With r2SCAN+D3, we obtain for La2MgH2 (I4/mmm, tetragonal) a heat of formation of -0.47 eV/atom.

With DFT (r2SCAN), we obtain for Sr3MgSn2 (P21/m, monoclinic) a heat of formation of -0.69 eV/atom.

Calculations on Ta3Co2Ge3C (P63/mcm, hexagonal) with DFT (r2SCAN) yield an average volume per atom of 13.4 Å^3/atom.

With r2SCAN+U, we obtain for CuVF8 (C2/m, monoclinic) a computed bandgap of 1.96 eV.

Calculations on BaWO4 (I41/amd, tetragonal) with DFT (r2SCAN) yield a modulus of rigidity of 14 GPa and a Young's modulus of 38 GPa.

Calculations on CdCr2Te4 (Fd-3m) with r2SCAN fit to orders, mean field yield a mean-field TC from exchange constants fitted to the energies of magnetic configurations of 350 K.

With an optimally tuned hybrid (PBE-based, with a spin-orbit correction), we obtain for YTeCl (Pmmn) a computed lowest direct band gap minus fundamental band gap from the optimally tuned hybrid of 0.34 eV.

With DFT-PBE, we obtain for TbNiIn2 (Cmcm, orthorhombic) a heat of formation of -0.45 eV/atom.

With DFT (r2SCAN), we obtain for Na14Bi5 (I4/m, tetragonal) an average volume per atom of 28.6 Å^3/atom.

With r2SCAN+U, we obtain for monoclinic brownmillerite KBiFe2O5 an average volume per atom of 15.1 Å^3/atom.

With DFT (r2SCAN), we obtain for double perovskite Sr2GdSbO6 a mass density of 6.37 g/cc, a signed distance to the hull of all other phases (positive above) of -56 meV/atom and an E_coh per atom of 5.61 eV/atom. Measurements on Sr2GdSbO6 (tetragonal) find a density of 6.42 g/cm³.

With DFT (r2SCAN), we obtain for PdAsP (P213) a heat of formation of -0.37 eV/atom.

Calculations on CsVSe2 (P-1, triclinic) with r2SCAN+rVV10 yield a heat of formation of -1.19 eV/atom.

Calculations on Ag2PtI6 (P-31m, trigonal) with r2SCAN+D4 yield a mass density of 6.14 g/cc and a signed distance to the hull of all other phases (positive above) of 6 meV/atom.

With DFT (r2SCAN), we obtain for K2LiAlH6 (P-3m1, trigonal) a computed lowest direct bandgap of 3.25 eV.

With rev-vdW-DF2, we obtain for WNCl3 (P42nm) an average volume per atom of 22.6 Å^3/atom.

With DFT (r2SCAN), we obtain for NiAs-type VP (P63/mmc, hexagonal) (NSP calculation) an average volume per atom of 13.3 Å^3/atom. In experiments on VP (P63/mmc), the volume is 13.62 Å³/atom (diffraction).

Calculations on SrGa2 (P6/mmm) with DFT (r2SCAN) yield a heat of formation of -0.60 eV/atom.

Calculations on K2MnCl6 (Fm-3m, cubic) with r2SCAN+U yield a mass density of 2.51 g/cc and a signed distance to the hull of all other phases (positive above) of -48 meV/atom. In the lab, K2MnCl6 (Fm-3m) shows a density of 2.56 g/cm³ (K2PtCl6 type, powder, X-ray density).

Calculations on KFeSi2O6 (P1) with hybrid DFT (HSE06) yield an Eg (HSE06) of 4.81 eV.

With rev-vdW-DF2, we obtain for Ta3I7 (Cmce, orthorhombic) a net spin moment of 0.00 Bohr magnetons per atom.

Calculations on CoOsSb4 (C2/m, monoclinic) with DFT (r2SCAN) yield an average volume per atom of 20.9 Å^3/atom.

Calculations on TaMnB2 (Pmc21) with DFT (r2SCAN) yield a heat of formation of -0.59 eV/atom.

Calculations on stephanite (Ag5SbS4) with an optimally tuned hybrid (PBE-based, with a spin-orbit correction) yield a computed lowest direct band gap minus fundamental band gap from the optimally tuned hybrid of 0.00 eV.